Cd1 Cu2 Ge1 S3 Se1 (P1, triclinic); HSE06; theoretical electronic band gap: 1.5 eV
Ba1 Sr2 Zn1 (I4/mmm, tetragonal); r2SCAN+SOC; formation energy per atom: -0.1 eV/atom
molybdenum triselenide (Imma, orthorhombic); MS-PBEl; density of states within about 0.4 eV of the Fermi energy: 0.666 states/eV per atom
As1 Cd1 I1 Sr1 (R3̄m, rhombohedral); HSE06+D3(BJ); electron effective mass: 0.17 m₀
Al3 Nb4 (P6/mmm, hexagonal); r²SCAN; density of states within about 0.2 eV of the Fermi energy: 0.847 states/eV per atom
CsKPH (P3m1); LDA (remark: doubtful: it relaxed to a cell whose proportions differ from the given one's by over 8%; without LO-TO splitting); highest Γ-point phonon frequency: 2049 1/cm
Cs1 Ga1 Ge1 S3 Se1 (P1, triclinic); PET-OMat-S+D3(BJ) (machine-learned potential); B0: 25 GPa
wurtzite zinc sulfide, -2.4% axial strain in the [112̄0] direction; PBEsol (remark: without LO-TO splitting); highest Γ-point phonon frequency: 339 1/cm; vs experimental value: unstrained ZnS (F-43m): highest zone-centre phonon = 277 cm⁻¹ (Raman scattering at room temperature)
Cu2 Sb1 Te1 (P6̄m2, hexagonal); PBEsol; formation energy per atom: 0.0 eV/atom
CdHgO2 (R-3m); PET-OMAD-S (machine-learned potential); average volume per atom: 16 Å³/atom; vs experimental value: CdHgO2 (C2/m): volume = 15.04 Å³/atom (diffraction)
Ag3 F1 S1 (R3, rhombohedral); r²SCAN; average volume per atom: 19 Å³/atom
Ca1 I1 O6 Tl1 (P312, trigonal); r2SCAN+D3(BJ)-ATM; minimum optical phonon frequency ω_min at the Γ point (imaginary modes negative): 45.85 1/cm; average ε∞: 3.684; directionally averaged long-wavelength refractive index: 1.919